DFT results

Compound & Symmetry & Functional & Remark & Result & measured \\
\hline
ZrCuRbS$_{3}$ & Cmcm & HSE06 & - & computed energy gap 1.54 eV & band gap = 1.44 eV (diffuse reflectance) \\
normal spinel Al$_{2}$MgO$_{4}$ & - & HSE06+D3 & - & computed energy gap 7.45 eV & - \\
Ni3Si & Pm-3m & RPBE & - & second-order elastic constant C$_{33}$ 291 GPa; second-order elastic constant C$_{44}$ 124 GPa; second-order elastic constant C$_{66}$ 124 GPa & - \\
cubic Tl$_{2}$O$_{3}$ & - & PBE & - & a 10.769 Å & a = 10.543 Å (avicennite, diffraction) \\
β-AlCo & - & HSE06 & - & polycrystalline shear modulus G 125 GPa; effective isotropic Young modulus Y 277 GPa; ν (polycrystalline) 0.105; second-order elastic constant C$_{11}$ 251 GPa; second-order elastic constant C$_{12}$ 49.6 GPa; second-order elastic constant C$_{13}$ 49.6 GPa & Young's modulus = 294 GPa (B2) \\
MoF5 & C2/m & BLYP & it relaxed far from the starting structure & computed energy gap 0.43 eV & - \\
B$_{4}$C & Cm & r2SCAN0 & - & ion-clamped dielectric constant 6.33 & - \\
cubic SrCl$_{2}$ & - & r2SCAN & - & computed energy gap 5.94 eV & band gap = 7.5 eV \\